Computed values

TaZn2 (I4/mmm, no. 139); r²SCAN; cell volume per atom: 15.0 A^3/atom
InGeSb (R-3m, no. 166); GGA-PBEsol; cell volume per atom: 30.7 A^3/atom
Ba2N2H (C2/c, no. 15); r²SCAN; cell volume per atom: 20.8 A^3/atom
beta-cristobalite silicon dioxide (I-42d, no. 122); LDA; cell volume per atom: 14.7 A^3/atom [observed: SiO2 (P3221): volume 12.55 Å³/atom (diffraction)]
Ga5PAs4 (I-4m2, no. 119), biaxial ε∥ = +0.8%, (001) plane; PET-MAD-S 1.6 (machine-learned potential); cell volume per atom: 22.5 A^3/atom
trigonal BaSi2 (P-3m1), -0.8% uniaxial strain along [11-20]; r²SCAN+SOC; cell volume per atom: 25.5 A^3/atom [observed: unstrained BaSi2 (P-3m1): volume 25.20 Å³/atom (diffraction)]
Pd5Au (P4/mmm, no. 123); EAM (force field); cell volume per atom: 15.1 A^3/atom
Bi2O2Te (bismuth oxytelluride) (I4/mmm, no. 139); MACE-MPA-0 (machine-learned potential); cell volume per atom: 20.6 A^3/atom
CdAs2 (I4122), -3% biaxial strain in the (001) plane; GGA-PBEsol; cell volume per atom: 23.8 A^3/atom
Ca2Al4Se3S5 (P1, no. 1); PET-OMAD-S (machine-learned potential); cell volume per atom: 22.5 A^3/atom
WAs2 (tungsten diarsenide) (P63/mmc, no. 194); HSE12s; cell volume per atom: 18.8 A^3/atom
LaZrB4 (P6/mmm, no. 191); r²SCAN; cell volume per atom: 12.0 A^3/atom
Ti3Zn (P63/mmc, no. 194); HSE12s; cell volume per atom: 16.3 A^3/atom
Mg2SeTe (P3m1, no. 156); PET-MAD-S 1.6+D3(BJ) (machine-learned potential); cell volume per atom: 29.3 A^3/atom
Mg4RhAg (P4/mmm), at 4.5 GPa; HISS+SOC; cell volume per atom: 17.0 A^3/atom
TaGa (P21/m, no. 11); r²SCAN; cell volume per atom: 16.2 A^3/atom
AlGaN2 (R3m, no. 160); r²SCAN; cell volume per atom: 10.9 A^3/atom
Au2Al2Se3Te (C2, no. 5); r²SCAN; cell volume per atom: 25.7 A^3/atom
MgHgO2 (R-3m, no. 166), under uniaxial strain of -1% in the [1-100] direction; SCAN+rVV10; cell volume per atom: 13.0 A^3/atom
Sc2Co2RuIr (C2/m, no. 12); GGA-PBEsol; cell volume per atom: 14.5 A^3/atom
ZrGeO4 (zirconium orthogermanate) (Cmmm, no. 65), external pressure of 2 GPa; LDA; cell volume per atom: 10.7 A^3/atom [observed: ZrGeO4 (I41/a) at ambient pressure: volume 10.41 Å³/atom (diffraction)]
Al2B3N5 (Imm2, no. 44), biaxial ε∥ = -1%, (001) plane; GGA-PBEsol; cell volume per atom: 7.5 A^3/atom
Sn6Se2TeS3 (C2); GGA-PBEsol; cell volume per atom: 25.7 A^3/atom
RhPd5 (P4/mmm, no. 123), biaxial ε∥ = -3%, (100) plane; PET-OMat-S (machine-learned potential); cell volume per atom: 14.7 A^3/atom
Sn2Si7C (R3m, no. 160), biaxial ε∥ = -1.5%, (0001) plane; MACE-MPA-0 (machine-learned potential); cell volume per atom: 20.6 A^3/atom
Nb4N2SnS (P-6m2, no. 187); GGA-PBEsol; cell volume per atom: 14.2 A^3/atom
LaMo2Si2C (P4/mmm), +2.4% uniaxial strain along [110]; r²SCAN+SOC; cell volume per atom: 16.6 A^3/atom
SO2 (sulfur(IV) oxide) (Aea2, no. 41); rVV10 (remark: doubtful: two programs disagree under rVV10); cell volume per atom: 17.1 A^3/atom [observed: volume 18.45 Å³/atom (143 K, diffraction)]
Li2GaBS4 (I-4); MACE-MPA-0 (machine-learned potential); cell volume per atom: 17.6 A^3/atom
MgCd3SeTe3 (P3m1, no. 156); r²SCAN; cell volume per atom: 33.3 A^3/atom
Ba4PbO5 (I4, no. 79), biaxial ε∥ = +1%, (001) plane; SCAN+rVV10; cell volume per atom: 20.6 A^3/atom
MnFe2Pt (R-3m, no. 166); HISS (remark: not the ground state); cell volume per atom: 14.7 A^3/atom